DFT results

| crystal | symmetry | system | method | remark | result | expt. |
|---|---|---|---|---|---|---|
| Ni3Au3Sn2 | Pm, #6 | - | PET-OMat-S (machine-learned potential) | - | shear modulus (Hill average) 23.09 GPa; Young's modulus (Hill average) 64.94 GPa; Poisson's ratio (Hill average) 0.406; longitudinal speed of sound in a polycrystal 3.381 km/s; transverse speed of sound in a polycrystal 1.342 km/s; elastic Debye temperature 178.7 K | - |
| TaNb3Si3Ge | Pm | - | GGA-PBEsol | - | density of states within about 0.2 eV of the Fermi level 0.446 states/eV per atom | - |
| Fe4O3F5 | Cmcm, #63 | - | GGA-PBEsol | not the ground state | lattice constant a 7.140 Å; lattice constant b 6.436 Å; lattice constant c 11.42 Å; density 4.636 g/cm³; mean distance to the nearest neighbour 1.939 Å | - |
| zirconium(IV) chloride | P2/c, #13 | uniaxial [100] strain of +2.4% | DFT-LDA | - | volume 25 Å³ per atom | unstrained ZrCl4 (P2/c): volume = 27.82 Å³/atom (diffraction) |